Computed values

formula, symmetry, case, lab value, theory, remark, result
Sc3CoAl3SiGe, P-6, -, -, TM, -, energy of formation -0.77 eV/atom
RaSrBiAsO6, R3, -, -, HSE, -, density 8.071 g/cm³; mean distance to the nearest neighbour 2.077 Å; lattice constant a 5.894 Å; lattice constant c 14.23 Å; mean distance from the Ra site to its 9 nearest neighbours 2.894 Å
K2MgSnSe4, I-4, -, -, GGA-PBEsol, without LO-TO splitting, top optical phonon 304 cm-1
Pb5ZnS3Se3, R3, -, -, DFT-LDA, doubtful: it includes the strain energy of another functional's geometry, energy of formation -0.36 eV/atom
MgSnPAs, I212121, -, -, r²SCAN, -, mean electron mass 0.13 m_e
titanite-type CaGe2O5, C2/c, -, -, r²SCAN, -, shortest distance from Ge to its first shell of neighbours 1.751 Å; longest distance from Ge to its first shell of neighbours 1.943 Å
SiP, C2/m, -1.5% uniaxial strain along [010], "unstrained SiP (Cmc21): volume = 20.64 Å³/atom (293 K, diffraction)", HSE06+D3(BJ), -, volume 19.0 Å³/atom
HgBe4Se2Te3, R3m, -, -, SevenNet-0 (machine-learned potential), -, bulk modulus 57 GPa
Ta2CoP, Amm2, -, -, HSE, -, density of states within about 0.2 eV of the Fermi level 0.697 states/eV per atom; mean Fermi velocity 3.554 10⁵ m/s
Ga2Al3P3Sb2, Imm2, -, -, GGA-PBEsol, -, energy of formation -0.29 eV/atom
HfTiN2O, I4mm, -0.8% biaxial strain in the (110) plane, -, GGA-PBEsol, -, volume 15.3 Å³/atom
Mg2Sn4Se5Te, P3m1, -, -, HSE, doubtful: it includes the strain energy of another functional's geometry, energy of formation -0.64 eV/atom